At the r2SCAN+rVV10 level, TeS₇ in P2₁/c shows an incompressibility of 10 GPa.
As measured, SrZrO3 (Pnma) has a bulk modulus of 157 GPa (powder, quoted from McKnight et al. and Knight and Bull). According to r2SCAN, SrZrO₃ in C2/c has an incompressibility of 72 GPa.